First-principles data

At the r2SCAN-L level, ScZr2Au3Al3 (space group Amm2) ((001)-plane biaxial strain: +2%, cell clamped out of plane) shows a density of states within about 0.2 eV of the Fermi level of 0.448 states/eV per atom, an energy relative to the unstrained cell of 12.07 meV/atom and a mean in-plane stress, positive in tension of 5.258 GPa. At the DFT-HSE06 level, Mn6GaGe (space group P4/mmm) (ε_biax = -2% in the (100) plane) (remark: doubtful) shows an energy relative to the unstrained cell of 5.332 meV/atom and a mean in-plane stress, positive in tension of -2.814 GPa. At the DFT-PBEsol level, B4P2AsSb (space group P3m1) (remark: without LO-TO splitting) shows a highest zone-center phonon of 753 cm⁻¹. At the r2SCAN+D4 level, C7H7IO4 (space group P-1) (remark: doubtful) shows a hole mass (harmonic mean over directions) of 2.324 m_e. According to DFT-HSE06, Na3InCl6 (space group R-3) has a calculated smallest direct gap of 5.238 eV. According to r2SCAN+D3(BJ), Zr2Sn3S6Se4 (space group P3m1) has a volume of 24.0 Å³ per atom. At the DFT (LDA) level, W5Mo7 (space group P2/m) (ε_biax = +2% in the (001) plane) shows a density of states within about 0.4 eV of the Fermi level of 0.590 states/eV per atom. In the lab, unstrained Fe3Al (Fm-3m) shows a saturation moment per atom of 1.3 μB. At the HISS level, triiron aluminide (space group Fm-3m) (-2.4% [111] uniaxial strain) (remark: doubtful: the cells may be in different spin or electronic states, so their differences needn't come from the stated change) shows a magnetic moment of 2.10 μB per atom. According to TASK, Sn2TeSe6 (space group P-31m) has a calculated band gap of 0.75 eV. According to DFT-PBEsol, ordered Ba2.5Sr1.5CaZn (space group I4mm) (I4mm site ordering, fraction of unlike pairs = 47%) has a formation energy of -0.04 eV per atom. At the r2SCAN+SOC level, Ti2Ir2Co2ZnGa (space group P-4m2) shows a density of states within about 0.2 eV of the Fermi level of 0.338 states/eV per atom, a largest spin moment on one atom of 1.121 μB and a largest orbital moment on one atom, in size of 0.016 μB. According to DFT-HSE06, Ca2AgBiS4 (space group P2/m) has a calculated smallest direct gap of 2.111 eV. At the AM05 level, Fe3CoPtNi7 (space group Pmmm) shows a density of states within about 0.4 eV of the Fermi level of 0.902 states/eV per atom, a spin polarisation near the Fermi level of -58.29 % and a largest spin moment on one atom of 2.871 μB. According to DFT-PBEsol, NiAgPd3Al (space group P-6m2) has a formation energy of -0.24 eV per atom. In experiments on NiO (Fm-3m), the volume is 9.08 Å³/atom (diffraction). At the PET-OMat-S (machine-learned potential) level, nickelous oxide (space group I4/m) (remark: doubtful: it relaxed to a cell whose proportions differ from the given one's by over 8%) shows a volume of 12.5 Å³ per atom. According to DFT-r2SCAN, Pb3SnS4 (space group Pm-3m) has a formation energy of -0.61 eV per atom.